{"formula": "2H-tin(IV) sulfide", "sg": "P-3m1", "xc": "MACE-MPA-0+D3(BJ) (machine-learned potential)", "volume [Å³ per atom]": 22.2}
{"formula": "La3Y3Ta2O14", "sg": "Pm", "xc": "DFT-PBEsol", "volume [Å³ per atom]": 13.8}
{"formula": "Ga3SeS2", "sg": "C2/m", "xc": "SevenNet-l3i5+D3(BJ) (machine-learned potential)", "volume [Å³ per atom]": 22.6}
{"formula": "MgTaNbO6", "sg": "P-421m", "xc": "MACE-MPA-0 (machine-learned potential)", "volume [Å³ per atom]": 11.8}
{"formula": "zinc-blende GeC", "sg": "F-43m", "xc": "SevenNet-0 (machine-learned potential)", "volume [Å³ per atom]": 12.2}
{"formula": "Ti2GeO6", "sg": "C222", "xc": "SevenNet-l3i5+D3(BJ) (machine-learned potential)", "volume [Å³ per atom]": 18.9}
{"formula": "magnesium metagermanate (MgGeO3)", "sg": "C2/m", "xc": "MACE-MPA-0 (machine-learned potential)", "volume [Å³ per atom]": 11.0, "measured": "MgGeO3 (C2/c): volume 10.88 Å³/atom (293 K, diffraction)"}
{"formula": "HfSSe", "sg": "R3m", "xc": "PBE+D3(BJ)", "volume [Å³ per atom]": 22.7}